## CrB-type YSi, +1.6% uniaxial deformation along [100], cell otherwise fixed
LDA results
calculated band gap: 0.00 eV
observed: unstrained YSi (Cmcm): band gap 0 eV (metallic, no gap)

## tetragonal TaZr2C3 (space group P4/nmm)
PBEsol results
density: 9.153 g/cm³
mean distance to the nearest neighbour: 2.244 Å
lattice constant a: 3.246 Å
lattice constant c: 13.76 Å
mean distance from the Zr site to its 6 nearest neighbours: 2.310 Å

## Pt5S3Se5Te2 (space group P3m1), at 8 GPa
HSE06+D3(BJ) results
density of states within about 0.4 eV of the Fermi level: 0.223 states/eV per atom

## rhombohedral ordered Sr0.5Ca0.5SO4 (space group R-3)
r2SCAN results
lowest optical phonon at the zone centre (negative if imaginary): 67.33 cm⁻¹
mean electronic relative permittivity: 2.624
long-wavelength refractive index (mean over directions): 1.620
birefringence (extraordinary less ordinary index): -0.018

## tetragonal CaSnN2 (space group I-42d)
SOGGA results
lowest optical phonon at the zone centre (negative if imaginary): 153.6 cm⁻¹

## cubic CsRbNaAlH6 (space group F-43m), (001) plane strained biaxially by -1%
AM05 results
energy relative to the unstrained cell: 0.433 meV/atom
mean in-plane stress, positive in tension: -0.464 GPa

## Cd6SSeTe4 (space group P3m1)
PET-MAD-S 1.6 (machine-learned potential) results
lowest optical phonon at the zone centre (negative if imaginary): 10.99 cm⁻¹
mean lattice thermal conductivity at 300 K: 2.734 W/(m K)
lattice thermal conductivity across the c axis at 300 K: 2.809 W/(m K)
lattice thermal conductivity along the c axis at 300 K: 2.583 W/(m K)
mean lattice thermal conductivity at 300 K with a single isotope of each element: 2.763 W/(m K)

## tetragonal MgRh2AgB (space group P4/mmm)
PBEsol results
energy of formation: -0.25 eV/atom

## CdHgZn2Se4 (space group P-42m), +1.5% shear strain between [110] and [001]
DD-r²SCANH results
calculated smallest direct gap: 1.502 eV

## orthorhombic ordered Hg0.25Cd0.75S0.5Se0.5 (space group Pmm2)
PBEsol results
remark: without LO-TO splitting
top optical phonon: 269 cm-1

## cubic YHfPtPd (space group F-43m)
PBEsol results
elastic constant C44: 14.71 GPa
Poisson's ratio (Hill average): 0.436
longitudinal speed of sound in a polycrystal: 3.675 km/s
transverse speed of sound in a polycrystal: 1.241 km/s
elastic Debye temperature: 157.2 K

## rhombohedral LaIrH6 (space group R-3m)
PBEsol results
bulk modulus: 75 GPa

## monoclinic Zn3SiGe2P6 (space group C2)
PBEsol results
energy of formation: -0.22 eV/atom

## trigonal InGa5As6 (space group P3m1), lattice fixed to that of InGa5P6
MACE-MPA-0+D3(BJ) (machine-learned potential) results
remark: without LO-TO splitting
top optical phonon: 297 cm-1

## Zn4S3Se (space group I4/mmm)
HSE06 results
lowest optical phonon at the zone centre (negative if imaginary): -41.56 cm⁻¹

## wurtzite InN, +3% [1-100]/[0001] shear strain
PET-OMAD-S (machine-learned potential) results
energy relative to the unstrained cell: 1.943 meV/atom
shear stress: 1.327 GPa

## monoclinic CdMg2Te3 (space group Cc)
PBEsol+D3 results
volume: 33.1 Å³/atom

## InAl3Sb2P2 (space group P3m1), +1.5% uniaxial strain along [1-100]
r2SCAN results
calculated band gap: 0.47 eV

## tetragonal Y2SiSe (space group P4/mmm)
PBEsol results
bulk modulus: 79 GPa

## hexagonal NbPdGe (space group P6_3/mmc)
SevenNet-0 (machine-learned potential) results
volume: 15.9 Å³/atom

## monoclinic BaGeS2 (space group Pm)
PBEsol results
remark: doubtful
mean electronic relative permittivity: 8.688
mean lattice thermal conductivity at 300 K: 2.289 W/(m K)
mean lattice thermal conductivity at 300 K with a single isotope of each element: 2.313 W/(m K)
long-wavelength refractive index (mean over directions): 2.947

## cubic PtSe2 (space group Fd-3m)
GFN1-xTB (tight binding) results
volume: 22.1 Å³/atom
observed: PtSe2 (P-3m1): volume 20.18 Å³/atom (diffraction)

## cubic ordered Co2Si0.75Ge0.25 (space group Pm-3m)
r2SCAN results
remark: doubtful
volume: 12.2 Å³/atom

## cubic CaSrGe (space group F-43m)
PBEsol results
elastic constant C44: 14.39 GPa
Poisson's ratio (Hill average): 0.255
longitudinal speed of sound in a polycrystal: 4.202 km/s
transverse speed of sound in a polycrystal: 2.411 km/s
elastic Debye temperature: 248.4 K

## monoclinic CsRbLi2ZrSe4 (space group P2)
optB86b-vdW results
remark: doubtful: it includes the strain energy of another functional's geometry
energy of formation: -1.35 eV/atom

## CdI2-type SiS2, -0.5% [11-20] uniaxial strain
PBEsol+D3(BJ) results
energy relative to the unstrained cell: 0.283 meV/atom
uniaxial stress, positive in tension: -1.099 GPa

## orthorhombic Ba2ZnO3 (space group Immm)
r²SCAN+D3(BJ) results
energy of formation: -2.16 eV/atom

## trigonal Zr2PdCu3Al2 (space group P3m1)
r2SCAN results
calculated band gap: 0.00 eV

## monoclinic Ba2SbNbO6 (space group C2/m)
SCAN+rVV10 results
energy of formation: -2.78 eV/atom

## tetragonal Sc3Au2Zn (space group P4/mmm)
HSE06 results
energy of formation: -0.71 eV/atom

## monoclinic ordered VS1.5Se0.5 (space group Pm)
LDA results
remark: doubtful: it includes the strain energy of another functional's geometry
energy of formation: -1.02 eV/atom

## monoclinic K2HfCl2Br4 (space group C2/m)
HSE06+BSE results
binding energy of the lowest direct exciton: 1.511 eV
energy of the lowest bright exciton: 3.078 eV
refractive index at 589 nm with excitons: 1.981